Simulation summary

tetragonal TiZrBa2O6 in P4/mmm, periodic 2/2 multilayer / HSE / calculated band gap E_g 3.15 eV; vs observed: TiZrBa2O6 (alloy, Pm-3m): band gap = 3.3 eV (diffuse reflectance)
hexagonal tin carbide in P63mc / GGA-PBEsol / calculated band gap E_g 0.69 eV
wurtzite cadmium selenide / HSE / calculated band gap E_g 1.32 eV; vs observed: band gap = 1.7 eV (hexagonal)
molybdenum ditelluride, freestanding sheet, bilayer, 180° twist, Te above a hollow site / HSE06@PBE / calculated band gap E_g 1.49 eV